Co2NCl (#156) | PET-OMat-S (machine-learned potential) | V/N 12.9 Å³/atom
Cu8CoHoMg2 (#194) | PBE | V/N 14.5 Å³/atom
zirconium trisulfide (ZrS3) (#11) | GFN1-xTB (tight binding) (remark: doubtful: it relaxed to a cell whose proportions differ from the given one's by over 8%) | V/N 19.0 Å³/atom
hafnium orthosilicate (HfSiO4) (#3), -0.75% uniaxial strain along [010] | PET-OMAD-S (machine-learned potential) | V/N 18.5 Å³/atom; vs observed: unstrained HfSiO4 (I41/amd): volume = 10.73 Å³/atom (diffraction)
ordered MgS0.5Te0.5 (#156) | PET-OMat-S (machine-learned potential) | V/N 28.4 Å³/atom
NbTiHf2O8 (#3) | PBEsol | V/N 13.0 Å³/atom
PtZrSe4 (#10) | PET-OMat-S+D3(BJ) (machine-learned potential) | V/N 22.6 Å³/atom
iodine (I) (#69) | PBEsol+D3 | V/N 39.1 Å³/atom; vs observed: I (Cmce): volume = 41.15 Å³/atom (100 K, diffraction)